Computed values

Calculations on TaS2H (R3m) with r2SCAN+D3(BJ) yield a reciprocal of the direction-averaged inverse hole effective mass of 0.819 m_e.

With vdW-DF3-opt2, we obtain for Ga (gallium) (#166) a calculated energy band gap of 0.00 eV. Experimentally, Ga (Cmce) has a band gap of 0 eV (a metal, no gap).

With r2SCAN meta-GGA, we obtain for CoNi5Al2 (#139) a formation enthalpy of -0.37 eV per atom.

With HSE06 hybrid DFT, we obtain for La3As2P (#164) a lowest optical phonon frequency at Γ (imaginary shown as negative) of 80.42 1/cm.

With DFT (PBEsol), we obtain for Ag4Au2TaNbSe7S (#6) a calculated energy band gap of 1.04 eV.

Calculations on zinc-blende InP (F-43m) (+1% biaxial strain in the (110) plane) with CHGNet 0.3.0 (machine-learned potential) (remark: without LO-TO splitting) yield a top zone-centre optical mode of 203 1/cm. As measured, unstrained InP (zinc blende, F-43m) has a highest zone-centre phonon of 305 cm⁻¹ (single crystal, 300 K, Raman scattering).

Calculations on HgMg3Se3Te (P3m1) with SOGGA yield a cell volume per atom of 28.0 Å^3/atom.

Calculations on In4S5Te (#12) with r2SCAN meta-GGA yield an In-site bond length averaged over the 6 nearest neighbours of 2.736 Å.

Calculations on YAg4Zn2 (#139) with r2SCAN meta-GGA yield a crystallographic density D_x of 8.546 g/cc, a mean nearest-neighbour distance of 2.737 Å, a cell length a of 6.950 Å, a cell length c of 5.239 Å and a mean bond length at the Ag site for 11-fold coordination of 2.903 Å.

Calculations on Hf5Si (#155) (using the Ti5Si cell parameters) with rMS-RPBEl yield a calculated energy band gap of 0.00 eV.

With r2SCAN meta-GGA, we obtain for Zr3S4Se2 (#8) (remark: doubtful: it includes the strain energy of another functional's geometry) a formation enthalpy of -1.74 eV per atom.

Calculations on ZnIn4As4Se (#160) with r2SCAN meta-GGA yield a formation enthalpy of -0.45 eV per atom.